Crystal  Space group  Case  Functional  Remark  Result  observed
BiSb₃Te₆  No. 160  -1% axial strain in the [11̄00] direction  PBE+D3(BJ)  -  a-axis length 4.271 Å; unit-cell edge length c 60.18 Å; theoretical density 6.978 g cm⁻³; mean distance to the closest neighbouring atom 3.041 Å; smallest first-neighbour distance of bismuth 3.052 Å; maximum first-shell Bi–neighbour separation r_max 3.229 Å  -
MgCd₂HgTe₄  No. 8  -  MACE-MPA-0+D3(BJ) (machine-learned potential)  -  modulus of rigidity (Hill average) 11.49 GPa; VRH Young's modulus 31.36 GPa  -
NbAs  I41md  on the lattice of NbP  DFT-PBE  doubtful  c44 64.69 GPa; polycrystalline Poisson's ratio ν (Hill average) 0.344; speed of sound (longitudinal, polycrystalline) 6.461 km/s; polycrystalline shear wave velocity 3.149 km/s; Debye temperature from elastic constants 418.1 K  unstrained NbAs (Weyl semimetal phase, I41md): Debye temperature = 450 K (single crystal, calorimetric, thermal relaxation calorimetry)
InGaSSe  P-3m1  -  PET-MAD-S 1.6+D3(BJ) (machine-learned potential)  -  lowest zone-center optical phonon frequency (negative if imaginary) 20.77 cm-1  -
Bi₄OSe₅  -  free-standing 2D crystal  DFT-r2SCAN  doubtful  ionisation energy 6.0 eV  -
Cs₂LiSbCl₆  No. 123  ordered, space group P4/mmm, 33% unlike pairs  PBE+D3  -  E − E(Fm3̄m ordering) 75.93 meV atom⁻¹  -
rhombohedral graphite (C)  No. 166  starting from R3̄m structure 1  r2SCAN+rVV10  -  bulk modulus B0 167 GPa  C (diamond, Fd-3m): bulk modulus = 443 GPa
WSSe  No. 160  -  PBE+D3(BJ)  -  lowest zone-center optical phonon frequency (negative if imaginary) 201.3 cm-1  -
Zn₂GeP₂I₂  No. 5  -  DFT-PBEsol  doubtful: it includes the strain energy of another functional's geometry  formation energy per atom -0.1 eV atom⁻¹  -
CoPd₃Si₄  No. 6  -  DFT-PBEsol  -  average of the 10 shortest interatomic distances from the Pd site 2.626 Å  -
MnGeS2  C2/m  -1.5% biaxial strain in the (001) plane, other dimensions held  DFT-PBE  -  magnetic moment per atom 0.0 μB/atom  -
ScPb2NbO6  Pmm2  -1.6% uniaxial strain along [010]  DFT (LDA)  -  hole effective mass (harmonic mean over directions) 0.478 m_e; total energy per atom referenced to zero strain 2.317 meV atom⁻¹; uniaxial normal stress (compression negative) -3.448 GPa  -
Hf4Zr3Mn  Pmm2  +3.38% shear strain between [001] and [010]  BLYP  -  magnetic moment per atom 0.4 μB/atom  -
Heusler MnRu₂Si  No. 225  -  DFT-PBEsol  not the ground state  DOS within ~0.2 eV of EF 0.577 states/eV per atom; mean Fermi velocity ⟨vF⟩ 3.017 10⁵ m/s; spin polarization near the Fermi level 94.50 %; maximum site-projected spin moment 2.848 μ_B  -
TaRhCo₂  No. 123  ε_biax = +1.5% in the (100) plane  PET-OMat-S (machine-learned potential)  without LO-TO splitting  highest phonon wavenumber at q = 0 (without LO–TO splitting) 237 cm-1  -
Si₃C  No. 115  -  LDA+SOC  -  DOS within ~0.2 eV of EF 0.125 states/eV per atom  -
SrCo₂ZrO₆  No. 123  under 12 GPa  WC  -  computed bandgap energy 0.0 eV  -
Hf₂Au  No. 139  -  DFT-r2SCAN  -  DOS within ~0.2 eV of EF 0.307 states/eV per atom; mean Fermi velocity ⟨vF⟩ 5.520 10⁵ m/s  -
zinc-blende GaAs  No. 216  -  rev-vdW-DF2  -  mean atomic volume 23 Å3/atom  volume = 22.59 Å³/atom (diffraction)
barium monoferrite (BaFe₂S₄)  -  -  r2SCAN+rVV10  -  magnetic moment per atom 0.0 μB/atom  -
Pd₂PSb₂Br  No. 4  -  vdW-DF  -  mean atomic volume 24 Å3/atom  -
SnSi₂CGe₂  No. 156  under 4 GPa  rev-vdW-DF2  -  volume change -5.093 %  -
Si₈C₇Ge  No. 6  -  DFT-PBE  -  mean atomic volume 12 Å3/atom  -
NiAs-type MoN  No. 194  under uniaxial strain of +3% in the [112̄0] direction, other dimensions fixed  MACE-MPA-0 (machine-learned potential)  -  total energy per atom referenced to zero strain 16.46 meV atom⁻¹; uniaxial normal stress (compression negative) 16.65 GPa  -
V2Si3Ge  Amm2  -  PET-OMAD-S (machine-learned potential)  -  formation energy per atom -0.4 eV atom⁻¹  -
NaInTe₂  No. 140  -  DFT-PBE  -  computed direct band gap 0.762 eV  -
W₃AgS₃  No. 176  -  GFN1-xTB (tight binding)  -  bulk modulus B0 104 GPa  -
NdNi₂Si₂  No. 139  -  DFT-PBEsol  -  a-axis length 3.965 Å; unit-cell edge length c 9.606 Å; theoretical density 6.990 g cm⁻³; mean distance to the closest neighbouring atom 2.452 Å  a = 4.022, c = 9.598 Å (diffraction)
Co₂GaSn  No. 123  under 3 GPa  DFT-PBE  doubtful: the average over energy may be far from the value at the Fermi level itself, and can even change the other way  DOS within ~0.2 eV of EF 0.431 states/eV per atom; spin polarization near the Fermi level 21.50 %  -
magnesite (MgCO₃)  -  -  DFT-r2SCAN  -  computed direct band gap 6.241 eV  -
GeSi2O6  C222  at 6 GPa  PBE0@PBE  -  computed bandgap energy 7.5 eV  -
Ge₂Si₂C  No. 160  -  DFT-PBEsol  -  mean atomic volume 17 Å3/atom  -